Calculated properties

La4AlGa3 (Cm), +2% biaxial strain in the (001) plane | r²SCAN | a 9.439 Å | cell parameter along the b axis 8.707 Å | lattice parameter c 6.152 Å | density 5.640 g cm⁻³ | ⟨d<sub>NN</sub>⟩ 2.974 Å | shortest Ga–X distance (X in the first shell) 2.651 Å
Na<sub>2</sub>GeBr<sub>4</sub> (Cmmm, orthorhombic) | MS2 | calculated bandgap energy 3.0 eV
MgPb5SSe5 (P2/m), +3% biaxial strain in the (001) plane | PBEsol (remark: doubtful: the gap is so narrow that the bands may be crossed or inverted) | calculated bandgap energy 0.1 eV
CaTaIr (P4/nmm) | PET-OMat-S (machine-learned potential) | second-order elastic constant C<sub>44</sub> 20.99 GPa | Poisson's ratio ν<sub>H</sub> in the Hill approximation 0.342 | v<sub>L</sub> (polycrystal) 3.544 km/s | speed of sound (shear waves, polycrystal) 1.737 km/s | Debye temperature (elastic) 202.2 K
In<sub>2</sub>Zn<sub>2</sub>MgSe<sub>6</sub> (P1, triclinic), +1% biaxial strain in the (100) plane | r²SCAN | ΔE vs. the undeformed cell 1.154 meV per atom | mean in-plane stress (negative in compression) 0.693 GPa
Cd<sub>2</sub>Pd<sub>2</sub>MgBa (P-3m1, trigonal), on the lattice of BaMgPd2Zn2 | LDA | average DOS within approximately ±0.2 eV of the Fermi level 0.384 states/eV per atom
Sn<sub>3</sub>Si<sub>2</sub>Ge (Imm2, orthorhombic), -1.5% biaxial strain in the (001) plane | PBE0-1/3 | calculated direct gap E<sub>g</sub>,dir 2.231 eV | ΔE vs. the undeformed cell 4.683 meV per atom | mean in-plane stress (negative in compression) -1.873 GPa
MnAuPt<sub>6</sub> (Fm-3m, cubic) | r²SCAN (remark: not the ground state) | atomic volume 15 Å3/atom
AgGeBi (P3m1, trigonal) | PBEsol (remark: without LO-TO splitting) | top zone-centre optical mode 181 cm-1
AlLa<sub>5</sub> (Cmmm, orthorhombic) | r²SCAN | calculated bandgap energy 0.0 eV
HgCu<sub>2</sub>SiSe<sub>4</sub> (I-42m, tetragonal) | HISS+SOC | conduction-band effective mass 0.14 m_e
Zr<sub>2</sub>N<sub>2</sub>O (I4/mmm, tetragonal) | PBEsol | second-order elastic constant C<sub>33</sub> 273.9 GPa | second-order elastic constant C<sub>44</sub> 17.60 GPa | Poisson's ratio ν<sub>H</sub> in the Hill approximation 0.386 | v<sub>L</sub> (polycrystal) 6.975 km/s | speed of sound (shear waves, polycrystal) 3.007 km/s | Debye temperature (elastic) 389.1 K
Al<sub>2</sub>ZnTa (P4/mmm, tetragonal) | PET-OMAD-S (machine-learned potential) | bulk modulus 121 GPa
Zn<sub>3</sub>Cd<sub>3</sub>Te<sub>5</sub>Se (Cm, monoclinic) | r2SCAN+rVV10 | min. optical phonon freq. at Γ (imag. as negative) 36.05 cm-1
Ni<sub>2</sub>HfSi<sub>2</sub> (I4/mmm, tetragonal) | r²SCAN | phonon contribution to the basal-plane electrical resistivity at 300 K 15.55 μΩ cm | phonon contribution to the c-axis resistivity at 300 K 8.376 μΩ cm | λ 0.303 | electronic mean free path at T = 300 K 8.789 nm
Mn<sub>3</sub>Ti<sub>2</sub>Y (P4/mmm, tetragonal) | PBEsol | average DOS within approximately ±0.2 eV of the Fermi level 0.945 states/eV per atom | spin polarization around the Fermi energy -59.10 % | highest spin magnetic moment among all atomic sites 1.570 μB
PtPdEu<sub>2</sub>Ge<sub>6</sub> (Amm2, orthorhombic) | AM05+U+SOC | calculated bandgap energy 0.0 eV
CdZn<sub>3</sub>S<sub>2</sub>Se<sub>2</sub> (Cm, monoclinic) | rev-vdW-DF2 | atomic volume 23 Å3/atom
ReO3-type calcium zirconium hexafluoride, +1.6% biaxial strain in the (001) plane | PBEsol | min. optical phonon freq. at Γ (imag. as negative) 50.91 cm-1 | average high-frequency dielectric constant 1.968 | zero-frequency electronic refractive index (directional average) 1.403 | extraordinary minus ordinary refractive index 0.000
hexagonal Al<sub>4</sub>SiC<sub>4</sub>, +0.75% uniaxial strain along [11-20] | r2SCAN+D3(BJ)-ATM | atomic volume 11 Å3/atom [lab value: unstrained Al4SiC4 (P63mc): volume = 11.20 Å³/atom (298 K, diffraction)]
SrPtSn (P4/nmm) | HSE06 | min. optical phonon freq. at Γ (imag. as negative) -43.68 cm-1
FrPtF6 (R-3m), +1% biaxial strain in the (0001) plane | PET-MAD-S 1.6 (machine-learned potential) (remark: doubtful: it relaxed to a cell whose proportions differ from the given one's by over 8%; without LO-TO splitting) | top zone-centre optical mode 627 cm-1
CuIn<sub>2</sub>O<sub>4</sub> (I4/mmm, tetragonal) | HSE06 | formation enthalpy -0.8 eV per atom
In2Ga2As3Sb (P3m1), +1.6% uniaxial strain along [1-100] | LDA | calculated bandgap energy 0.0 eV